LuNaO2 (I4_1/amd) was studied in optB88-vdW, where its volume per atom equals 13.0 Å³/atom. Within LDA, ZnSiN2 (P3m1) is found to have a volume per atom of 10.2 Å³/atom. Experiment gives Sn (I41/amd) a volume of 27.06 Å³/atom (298 K, diffraction). tin (Fm-3m) was studied in PBE, where its volume per atom equals 27.8 Å³/atom. Within PBEsol, Ca2SnSb (Amm2) (+1.6% biaxial strain in the (010) plane) is found to have a volume per atom of 29.5 Å³/atom. Within PET-OMat-S (machine-learned potential), InGa5Al2N8 (I-4m2) is found to have a volume per atom of 12.0 Å³/atom. Mo3WS8 (Pmm2) ((010)-plane biaxial strain: -2.4%) was studied in PET-OMat-S+D3(BJ) (machine-learned potential), where its volume per atom equals 16.9 Å³/atom. Al4TeSe2S (P3m1) was studied in PBE+D3(BJ), where its volume per atom equals 25.2 Å³/atom. In the lab, Li3P (P63/mmc) shows a volume of 14.63 Å³/atom (167 K, diffraction). Within SevenNet-0 (machine-learned potential), lithium phosphide (P6/mmm) is found to have a volume per atom of 20.6 Å³/atom. Cu3NbTi2 (P3m1) (under an applied pressure of 15 GPa) was studied in PET-MAD-S 1.6 (machine-learned potential), where its volume per atom equals 13.2 Å³/atom. Within RPBE, Al2Li3 (R-3m) ((0001)-plane biaxial strain: +2%) is found to have a volume per atom of 17.3 Å³/atom. Within LAK, Ni3Al (Fm-3m) (at 6 GPa) is found to have a volume per atom of 11.1 Å³/atom. Within PET-MAD-S 1.6 (machine-learned potential), TiTaVSi6 (P2) (+1% uniaxial strain along [010]) is found to have a volume per atom of 13.6 Å³/atom. In experiments on FeNi (P4/mmm), the volume is 11.49 Å³/atom (diffraction). FeNi (Pm-3m) was studied in PBEsol, where its volume per atom equals 11.0 Å³/atom. Within PET-OMat-S (machine-learned potential), NiMnSe2 (P-3m1) (under an applied pressure of 2.5 GPa) is found to have a volume per atom of 16.6 Å³/atom. In the lab, SrCl2 (Fm-3m) shows a volume of 28.30 Å³/atom (diffraction). fluorite-type SrCl2 (Fm-3m) was studied in PBE, where its volume per atom equals 29.2 Å³/atom. Within PBE, NiRuSi2 (P2_1) is found to have a volume per atom of 12.3 Å³/atom.